DFT results

Formula; Space group; System; Theory; Remark; Volume [Å3/atom]; measured
LuWO4; P2/c, monoclinic; at 20 gigapascals; r2SCAN+SOC; -; 11; -
TaMo2WN2; P4mm, tetragonal; -; SevenNet-l3i5 (machine-learned potential); -; 12; -
Li2AcBSe3S; Cm, monoclinic; -; PBEsol; -; 20; -
LiAlSe2O8; C2/m, monoclinic; -; PBEsol; -; 12; -
AuAlS2; P2/c, monoclinic; -; SevenNet-0 (machine-learned potential); -; 19; -
Rb2CrF5; P4/mmm, tetragonal; +3% (001) biaxial strain; r2SCAN; -; 20; unstrained Rb2CrF5 (Pnma): volume 16.11 Å³/atom (diffraction)
BaSnO3; Imma; -; PBEsol; -; 14; BaSnO3 (Pm-3m): volume 13.87 Å³/atom (diffraction)
Pt5SnSb; P4/mmm, tetragonal; -; r2SCAN; -; 18; -
KCuO; I4/mmm, tetragonal; -; HSE06; -; 20; volume 19.82 Å³/atom (diffraction)
EuIrGe2; R-3m, rhombohedral; -; HSE12s; doubtful: it relaxed to a cell whose proportions differ from the given one's by over 8%; 21; -
NaBrF2; P6_3/mmc, hexagonal; -; rSCAN; -; 18; -
AuAl2S3I; Cm, monoclinic; -; r2SCAN; -; 24; -